First-principles data

When tetragonal NiPt<sub>2</sub>Zn (P4/mmm, no. 123) is calculated with rSCAN (remark: doubtful: it includes the strain energy of another functional's geometry), the formation energy is -0.34 eV/atom.
We ran DFT (r2SCAN) on orthorhombic Ti<sub>2</sub>Cu<sub>5</sub>Ni<sub>5</sub> (Pmmm, no. 47) (superlattice with 1/1 periodicity) and found that its formation energy is -0.15 eV/atom.
We ran MS0 on trigonal Hf<sub>4</sub>Os<sub>2</sub>Al<sub>3</sub>In<sub>3</sub> (P-3m1, no. 164) (superlattice with 2/2 periodicity) and found that its formation energy is -0.27 eV/atom.
We ran SevenNet-0 (machine-learned potential) on Sc4AuCu2Cd (R-3m) and found that its formation energy is -0.41 eV/atom.
We ran DFT-LDA on tetragonal AuAlZn (P4/mmm, no. 123) (superlattice with 4/4 periodicity) (remark: doubtful: it includes the strain energy of another functional's geometry) and found that its formation energy is -0.18 eV/atom.
We ran DFT (PBEsol) on tetragonal MgGeSbAs (P-4, no. 81) (superlattice with 2/2 periodicity) and found that its formation energy is -0.12 eV/atom.
We ran hybrid DFT (HSE06) on monoclinic CsAuSeS (P2/m, no. 10) (superlattice with 4/4 periodicity) and found that its formation energy is -0.63 eV/atom.
We ran optPBE-vdW on tetragonal TaNbCo (P4/mbm, no. 127) (superlattice with 1/1 periodicity) (remark: doubtful: it includes the strain energy of another functional's geometry) and found that its formation energy is -0.22 eV/atom.
We ran mBEEF on orthorhombic LaNiGe<sub>2</sub> (Cmcm, no. 63) (remark: doubtful: it includes the strain energy of another functional's geometry) and found that its formation energy is -0.83 eV/atom.
When ZnSnAs2 (I-42d) is measured, the formation enthalpy is -58.6 kJ/mol, or -0.152 eV/atom. We ran DFT (r2SCAN) on chalcopyrite ZnSnAs<sub>2</sub> and found that its formation energy is -0.27 eV/atom.
When orthorhombic TiNb<sub>2</sub>Mo<sub>3</sub> (Cmmm, no. 65) is calculated with DFT (PBEsol), the formation energy is -0.10 eV/atom.
When monoclinic PdCuTe<sub>2</sub>Se<sub>2</sub> (P2/m, no. 10) (superlattice with 3/3 periodicity) is calculated with DFT (PBEsol), the formation energy is -0.18 eV/atom.
We ran DFT (r2SCAN) on monoclinic KInS<sub>2</sub> (C2, no. 5) and found that its formation energy is -1.07 eV/atom.
When orthorhombic Mo<sub>2</sub>NiPt (Pmm2, no. 25) (superlattice with 3/3 periodicity) is calculated with hybrid DFT (HSE06), the formation energy is -0.09 eV/atom.
When Al2Si2SbP (Pc) (2 + 2 superlattice) is calculated with hybrid DFT (HSE06), the formation energy is -0.23 eV/atom.
We ran hybrid DFT (HSE06) on orthorhombic CdZn<sub>2</sub>SeTe<sub>2</sub> (C222, no. 21) and found that its formation energy is -0.50 eV/atom.
As measured, Ti3Al (P63/mmc) has a formation enthalpy of -100 kJ/mol. We ran DFT (PBEsol) on alpha2-Ti<sub>3</sub>Al and found that its formation energy is -0.29 eV/atom.
We ran RPA@r2SCAN on cubic HfPdNiGa (F-43m, no. 216) and found that its formation energy is -0.61 eV/atom.
In experiments on BaMoO4 (I41/a), the formation enthalpy is -1550 kJ/mol (scheelite, tetragonal, powder, 298.15 K, solution calorimetry). We ran DFT (PBEsol) on scheelite-type BaMoO<sub>4</sub> and found that its formation energy is -2.59 eV/atom.
When orthorhombic BaAg<sub>2</sub>ZnSi (Imm2, no. 44) is calculated with r2SCAN+SOC, the formation energy is -0.18 eV/atom.
We ran MS1 on alpha-VIr (Cmmm) (remark: doubtful: it includes the strain energy of another functional's geometry) and found that its formation energy is -0.60 eV/atom.
We ran DFT (PBEsol) on orthorhombic Co<sub>4</sub>Pt<sub>2</sub>Cu<sub>3</sub>Ni<sub>3</sub> (Pmc2<sub>1</sub>, no. 26) (superlattice with 2/2 periodicity) and found that its formation energy is 0.04 eV/atom.
We ran BLYP on delafossite CuScO<sub>2</sub> (R-3m, no. 166) and found that its formation energy is -2.59 eV/atom.
When 2H-AgGaO<sub>2</sub> is calculated with RPA@r2SCAN, the formation energy is -1.44 eV/atom.